Cr₃Ti₂ZrGe₃ (Amm2, No. 38) was studied in r2SCAN meta-GGA, where its calculated E_g equals 0.00 eV.
Within DD-r2SCANH with spin-orbit coupling, BiNaF₄ (P3, No. 143) is found to have a calculated E_g of 7.29 eV.
Within r2SCAN meta-GGA, Ta₄La₃N₃ (P4/nmm, No. 129) is found to have a calculated E_g of 0.00 eV.
Within r2SCAN meta-GGA, PtNiCs₄Sb₄ (C2/m, No. 12) is found to have a calculated E_g of 0.70 eV.
As measured, Na2Ca2C3O9 (Amm2) has an optical gap of 6.05 eV (powder, UV cutoff edge in diffuse reflectance). shortite Na₂Ca₂C₃O₉ was studied in PBE0, where its calculated E_g equals 7.35 eV.
MnV₃N (Pm3̄m, No. 221) was studied in r2SCAN meta-GGA, where its calculated E_g equals 0.00 eV.
PtSrBaH₆ (Pcca, No. 54) was studied in DD-r2SCANH with spin-orbit coupling, where its calculated E_g equals 2.54 eV.
Sr6N3ICl2 (P-3m1) was studied in DD-RSH-CAM with spin-orbit coupling, where its calculated E_g equals 3.59 eV.
GaOF (Pmmn) was studied in HSE06 hybrid DFT, where its calculated E_g equals 5.08 eV.
PbSiN₂ (I4̄2d, No. 122) was studied in HSE06 hybrid DFT, where its calculated E_g equals 0.89 eV.
GaAsO₄ (Imma, No. 74) (no spin) was studied in r2SCAN+U, where its calculated E_g equals 2.40 eV.
BaTl₃Br₅ (P2₁2₁2₁, No. 19) was studied in HSE06 hybrid DFT, where its calculated E_g equals 4.16 eV.
In the lab, ZnSr2Ge2OS6 (P-421m) shows a band gap of 3.73 eV (optical). ZnSr₂Ge₂OS₆ (P4̄2₁m, No. 113) was studied in r2SCANh, where its calculated E_g equals 3.60 eV.
CsBr₂F (P4/mmm, No. 123) was studied in HSE06 hybrid DFT, where its calculated E_g equals 3.07 eV.
AuCl (I4₁/amd, No. 141) was studied in HSE06 hybrid DFT, where its calculated E_g equals 2.32 eV.
LiAlV2O4 (P2/m) was studied in r2SCAN+U, where its calculated E_g equals 1.14 eV.
In the lab, BiNaCs2Cl6 (Fm-3m) shows an optical gap of 3.42 eV (UV-vis absorption). Within HSE06 hybrid DFT, elpasolite BiNaCs₂Cl₆ is found to have a calculated E_g of 4.69 eV.
CsAg2As (I41/amd) was studied in r2SCAN meta-GGA, where its calculated E_g equals 0.94 eV.
NaCuZr2S5 (C2/m) was studied in r2SCAN+rVV10, where its calculated E_g equals 0.74 eV.
Within HSE06 hybrid DFT, Cd₂Ba₃Sb₂Te₂ (P3̄m1, No. 164) is found to have a calculated E_g of 0.77 eV.
CsLiSn2 (Fd-3m) was studied in r2SCAN meta-GGA, where its calculated E_g equals 0.64 eV.
Ba2MgCl6 (P21/c) was studied in DD-r2SCANH with spin-orbit coupling, where its calculated E_g equals 8.76 eV.
Within HSE06 hybrid DFT, NbMgNa₃O₅ (C2/c, No. 15) is found to have a calculated E_g of 5.32 eV.
Within PBE+D3, SbCl₅ (C2/m, No. 12) is found to have a calculated E_g of 1.56 eV.
In experiments on HgSe (F-43m), the band gap is 0.0 eV (zero-gap material). HgSe (P4) was studied in HSE06 hybrid DFT, where its calculated E_g equals 2.52 eV.
Within HSE06 hybrid DFT, AlSbO₃ (R3̄, No. 148) is found to have a calculated E_g of 3.86 eV.
SiHBr₃·H₂O (P1, No. 1) was studied in r2SCAN+D4, where its calculated E_g equals 5.02 eV.
CaLiBN₂ (P4/nmm, No. 129) was studied in r2SCAN+rVV10, where its calculated E_g equals 2.63 eV.
Cu₃LiS₂ (Ibam, No. 72) was studied in r2SCANh, where its calculated E_g equals 1.95 eV.
Experiment gives Al0.75Ga0.25N (alloy, wurtzite, P63mc) a band gap of 5.25 eV (film, 300 K, deep-UV photoluminescence). GaAl3N4 (P63mc) was studied in r2SCAN meta-GGA, where its calculated E_g equals 4.15 eV.
Al₃Ca₂As₃S₂ (Pmn2₁, No. 31) was studied in HSE06 hybrid DFT, where its calculated E_g equals 2.27 eV.
When Y2O3 (cubic, Ia-3) is measured, the band gap is 5.6 eV. Y2O3 (R-3c) was studied in HSE06 hybrid DFT, where its calculated E_g equals 6.05 eV.